MnBO3 [R-3c]; TM; mean atomic volume: 9.0 Å3/atom
ordered LaPdZn0.5Cd0.5 [P-3m1]; PBEsol; formation energy per atom: -0.58 eV per atom
CuAuSn6 [R-3]; r²SCAN-L (remark: doubtful: it includes the strain energy of another functional's geometry); formation energy per atom: 0.09 eV per atom
TeAsI [P3m1]; HSE06+D3; a: 4.021 Å; unit cell dimension c: 6.721 Å; D_calc: 5.814 g/cc; nearest-neighbor distance averaged over all atoms: 2.857 Å; shortest Te–X distance (X any atom): 2.776 Å
Na3GaI4 [I4/mmm]; AM05; hole eff. mass (directional harmonic avg.): 0.348 m₀
HgSnSe [P3m1]; PBEsol; isotropic shear modulus μ (Hill approximation): 12.85 GPa; E_Hill: 33.68 GPa; elastic tensor component C11: 48.24 GPa; elastic tensor component C12: 9.84 GPa; elastic tensor component C13: 28.04 GPa; elastic tensor component C33: 43.22 GPa
Mn2Co2PtNi3 [C2/m]; PBEsol (remark: not the ground state); mean atomic volume: 11.4 Å3/atom
NaCl-type tin monoselenide, started as Pmmn; r²SCAN+rVV10; mean atomic volume: 26.8 Å3/atom; vs lab value: volume = 27.27 Å³/atom (diffraction)
ZnGaSiN3 [Cc]; DD-r²SCANH; calculated minimum direct energy gap: 5.015 eV; median photon energy hν for optical transitions: 10.69 eV
CoNi2AuIn2 [P-4m2]; PBEsol+DMFT (remark: not the ground state); largest long-lived d-shell local moment in the paramagnetic state: 1.372 μ_B; largest equal-time local magnetic moment of any d shell: 1.750 μ_B; mass enhancement m*/m: 3.949
UFeSn [P-62m]; PBEsol (remark: doubtful); mean atomic volume: 18.3 Å3/atom
HfFeRhIn [F-43m]; PBEsol; elastic tensor component C44: 105.0 GPa; ν (Hill average): 0.286; longitudinal sound speed in the polycrystalline material: 5.115 km s⁻¹; polycrystalline shear wave velocity: 2.800 km s⁻¹; Debye temperature from elastic wave velocities: 373.4 K